Computed values

At the PET-OMat-S (machine-learned potential) level, InAl2P2As (Imm2) shows a V/N of 23 Å3/atom.
According to PBE, Pb2InNbO6 (Amm2) has a V/N of 15 Å3/atom.
According to PET-OMat-S (machine-learned potential), cubic BaMoO₃ has a V/N of 14 Å3/atom.
At the PBE level, LiSbF₄ (R-3m, No. 166) shows a V/N of 14 Å3/atom.
According to PBE+D3(BJ), MoSTe (P-3m1, No. 164) (-0.8% equibiaxial strain in (0001)) has a V/N of 20 Å3/atom.
At the PET-MAD-S 1.6 (machine-learned potential) level, CsAgF3 perovskite (I4/mcm) (+0.75% uniaxial strain along [110]) shows a V/N of 17 Å3/atom. Experiment gives unstrained CsAgF3 (I4/mcm) a volume of 17.94 Å³/atom (diffraction).
According to SevenNet-0 (machine-learned potential), AuCu₃Sn₄ (P2/m, No. 10) (+0.8% equibiaxial strain in (001)) has a V/N of 20 Å3/atom.
At the GFN1-xTB (tight binding) level, In₄Ga₃AlN₈ (Pm, No. 6) (-2% equibiaxial strain in (001)) shows a V/N of 15 Å3/atom.
At the PBEsol level, In₈N₇As (Fmm2, No. 42) shows a V/N of 17 Å3/atom.
According to PET-OMat-S (machine-learned potential), Mn₆SnBi (P-6m2, No. 187) (-3% equibiaxial strain in (11-20)) has a V/N of 13 Å3/atom.
According to r2SCAN+D3(BJ), BiTe₂ (C2/m, No. 12) has a V/N of 35 Å3/atom.
According to PBE+D3(BJ), NbSeTe (P3m1, No. 156) has a V/N of 23 Å3/atom.
At the r²SCAN level, rock-salt AgCl (Fm-3m, No. 225) (+1.6% equibiaxial strain in (111)) shows a V/N of 21 Å3/atom. In experiments on unstrained AgCl (Fm-3m), the volume is 21.33 Å³/atom (diffraction).
At the MACE-MPA-0 (machine-learned potential) level, simple cubic Sb (at a pressure of 1.5 GPa) shows a V/N of 29 Å3/atom. In experiments on Sb (Pm-3m) at ambient pressure, the volume is 31.55 Å³/atom (diffraction).
According to rev-vdW-DF2, AlBN₂ (P3m1, No. 156) has a V/N of 8 Å3/atom.
According to PBEsol, WTiSi₂ (Pmc2₁, No. 26) (-1.5% uniaxial deformation along [010]) has a V/N of 14 Å3/atom.
According to LDA, MnNi₂Ge₂ (Cmcm, No. 63) (-3% equibiaxial strain in (100)) (remark: doubtful) has a V/N of 12 Å3/atom.
At the PET-MAD-S 1.6 (machine-learned potential) level, TiPt₃Si₄ (Pm, No. 6) (+3% equibiaxial strain in (001)) shows a V/N of 16 Å3/atom.
At the PBE level, Na₂SiMoO₆ (R-3, No. 148) shows a V/N of 10 Å3/atom.
At the PBE+D3(BJ) level, Nb₂Ti₂Se₅Te₃ (Pm, No. 6) shows a V/N of 23 Å3/atom.
According to PBE, Mn2Fe4CdGe (R-3m) has a V/N of 13 Å3/atom.
According to PBE+D3(BJ), AlBNP (P-6m2) has a V/N of 15 Å3/atom.
At the PBEsol level, PbCdGeS₄ (I-4, No. 82) shows a V/N of 27 Å3/atom.
According to PBEsol, WN (P6₃mc, No. 186) (at a pressure of 8 GPa) has a V/N of 11 Å3/atom. In experiments on WN (P-6m2) at ambient pressure, the volume is 10.23 Å³/atom (diffraction).